Calculated properties

At the GGA-PBEsol level, orthorhombic sodium gold telluride (NaAuTe) (space group Cmcm) (cell parameters taken from AgAuTe) (remark: without LO-TO splitting) shows a highest zone-center phonon of 189 cm⁻¹.
At the SevenNet-0 (machine-learned potential) level, orthorhombic V4CN3 (space group Cmmm) (remark: doubtful: it relaxed to a cell whose proportions differ from the given one's by over 8%; without LO-TO splitting) shows a highest zone-center phonon of 688 cm⁻¹.
According to GGA-PBE, YTe (space group P-6m2) (+1.5% biaxial strain in the (0001) plane) (remark: without LO-TO splitting) has a highest zone-center phonon of 167 cm⁻¹.
At the GGA-PBE level, hexagonal HCdOCl (space group P63mc) (uniaxial strain ∥ [11-20]: +1.2%) (remark: without LO-TO splitting) shows a highest zone-center phonon of 3645 cm⁻¹.
According to GGA-PBE, B2 W0.5Mo0.5 (remark: without LO-TO splitting) has a highest zone-center phonon of 181 cm⁻¹.
At the MACE-MPA-0 (machine-learned potential) level, tetragonal lanthanum iron oxide (La4Fe3O10) (space group I4/mmm) (remark: without LO-TO splitting) shows a highest zone-center phonon of 614 cm⁻¹.
At the PET-OMat-S (machine-learned potential) level, hexagonal Sc3NTe3 (space group P-62m) (remark: without LO-TO splitting) shows a highest zone-center phonon of 624 cm⁻¹.
According to GGA-PBEsol, tetragonal ThSbS (space group P4/nmm) (cell parameters taken from ThSbSe) (remark: without LO-TO splitting) has a highest zone-center phonon of 228 cm⁻¹.
According to Stillinger-Weber (force field), cubic ordered ZnTe0.75Se0.25 (space group P-43m) (remark: without LO-TO splitting) has a highest zone-center phonon of 302 cm⁻¹.
At the r²SCAN level, LaSO (space group Cmce) (+1.5% uniaxial strain along [100], other dimensions held) (remark: without LO-TO splitting) shows a highest zone-center phonon of 499 cm⁻¹. When unstrained LaSO (Cmce) is measured, the highest zone-centre phonon is 498 cm⁻¹ (powder, Raman).
At the PET-OMat-S (machine-learned potential) level, CoNi3Ge2Si2 (space group Pm) (remark: without LO-TO splitting) shows a highest zone-center phonon of 393 cm⁻¹.
According to MACE-MPA-0 (machine-learned potential), rhombohedral CdZnGe2O6 (space group R3) (remark: without LO-TO splitting) has a highest zone-center phonon of 648 cm⁻¹.
At the GGA-PBE level, a 2D form of ordered GeS0.5Se0.5 (biaxial in-plane strain ε = +4.8%) (remark: without LO-TO splitting) shows a highest zone-center phonon of 315 cm⁻¹.
According to r²SCAN, tetragonal ordered Al0.5In0.5 (space group P4/mmm) (uniaxial strain ∥ [001]: +4.5%) (remark: without LO-TO splitting) has a highest zone-center phonon of 202 cm⁻¹.
At the PET-OMAD-S (machine-learned potential) level, CuMgS2 (space group C2/m) (remark: without LO-TO splitting) shows a highest zone-center phonon of 317 cm⁻¹.
According to PET-OMat-S (machine-learned potential), a 2D form of HfZrAs2I2 (remark: without LO-TO splitting) has a highest zone-center phonon of 212 cm⁻¹.
According to MACE-MPA-0 (machine-learned potential), Li4CaN2 (space group I41/amd) (remark: without LO-TO splitting) has a highest zone-center phonon of 764 cm⁻¹.
According to GGA-PBEsol, diamond cubic Si (remark: without LO-TO splitting) has a highest zone-center phonon of 509 cm⁻¹. In the lab, it shows a highest zone-centre phonon of 520 cm⁻¹ (diamond cubic, single crystal, micro-Raman).
At the CHGNet 0.3.0 (machine-learned potential) level, cubic Li3Bi (space group Fm-3m) (+2.4% biaxial strain in the (001) plane) (remark: without LO-TO splitting) shows a highest zone-center phonon of 287 cm⁻¹.
According to GGA-PBEsol, a 2D form of ordered W0.5Mo0.5Se2 (ΔL/L0 = +1.5% along the in-plane direction orthogonal to a shortest lattice vector, other dimensions clamped) (remark: without LO-TO splitting) has a highest zone-center phonon of 341 cm⁻¹.
According to SevenNet-0 (machine-learned potential), cubic calcium titanium bismuth oxide (Ca2TiBiO6) (space group Fm-3m) (remark: without LO-TO splitting) has a highest zone-center phonon of 764 cm⁻¹.
At the GGA-PBE level, Cd4Pb2S5Te (space group P3m1) (remark: without LO-TO splitting) shows a highest zone-center phonon of 271 cm⁻¹.
According to EAM (force field), tetragonal Zr-Ag compound Zr2Ag (space group I4/mmm) (remark: doubtful: it relaxed to a cell whose proportions differ from the given one's by over 8%; without LO-TO splitting) has a highest zone-center phonon of 179 cm⁻¹.
According to LDA, fluorite-type SiO2 (remark: without LO-TO splitting) has a highest zone-center phonon of 616 cm⁻¹. In experiments on SiO2 (rutile (stishovite), P42/mnm), the highest zone-centre phonon is 967 cm⁻¹ (Raman scattering).